Computed values

compound, space group, case, functional, remark, result, measured
orthorhombic BNi2Pd, Cmcm, "Cl atom occupying a B lattice site (ClB), 1 of 6 replaced", HSE06, doubtful: it relaxed to a cell whose proportions differ from the given one's by over 8%, density of electronic states g(E) within roughly 0.4 eV on either side of the Fermi level 0.373 states/eV per atom, -
Cr4ZnC2P, P-6m2, -, vdW-DF-cx, -, density of electronic states g(E) within roughly 0.4 eV on either side of the Fermi level 0.941 states/eV per atom, -
monoclinic PdSi3Ti3V, Pm, "neutral Pd vacancy (Vac_Pd), simulation box of 32 atoms", PBEsol, -, density of electronic states g(E) within roughly 0.4 eV on either side of the Fermi level 0.823 states/eV per atom, -
orthorhombic Mo3NbTa4, Pmmm, "neutral Ta vacancy (VTa) (next to 6 Mo, 2 Nb and 6 Ta), simulation box of 32 atoms", HSE06, -, density of electronic states g(E) within roughly 0.4 eV on either side of the Fermi level 0.759 states/eV per atom, -
monoclinic C6GaGe17Sn12, Cm, -, LAK, -, density of electronic states g(E) within roughly 0.4 eV on either side of the Fermi level 0.077 states/eV per atom, -
orthorhombic Au5Ge6Pd3Sn2Sr4, Fmm2, -, SG4, -, density of electronic states g(E) within roughly 0.4 eV on either side of the Fermi level 0.464 states/eV per atom, -
Ti3Cu, P4/mmm, -, SG4, -, density of electronic states g(E) within roughly 0.4 eV on either side of the Fermi level 1.060 states/eV per atom, -
trigonal Al3Ge2NiY3, P31m, "Ga atom occupying a Ge lattice site (GaGe), 1 of 6 replaced", v2-sregTM, -, density of electronic states g(E) within roughly 0.4 eV on either side of the Fermi level 0.433 states/eV per atom, -
Ba3SrPt3, R-3, "neutral Sr interstitial, 28-atom cell", LDA, -, density of electronic states g(E) within roughly 0.4 eV on either side of the Fermi level 0.467 states/eV per atom, -
orthorhombic NiO3Y, Pnma, -, r2SCAN+rVV10, -, density of electronic states g(E) within roughly 0.4 eV on either side of the Fermi level 0.127 states/eV per atom; spin polarization near the Fermi level 98.79 %; largest single-site spin moment (m_max) 0.966 Bohr magnetons, "NiO3Y (monoclinic distorted perovskite, insulating state, P21/c): ordered moment = 0.7 μB (powder, for Ni)"
orthorhombic CSnTi3, Cmcm, "neutral Ti vacancy (VTi) (15-fold site), simulation box of 30 atoms", PBEsol, -, density of electronic states g(E) within roughly 0.4 eV on either side of the Fermi level 0.727 states/eV per atom, -
orthorhombic Ca2PdPt3Si4, C222, "neutral Pt vacancy (VPt) (5-fold site), simulation box of 30 atoms", SG4, -, density of electronic states g(E) within roughly 0.4 eV on either side of the Fermi level 0.445 states/eV per atom, -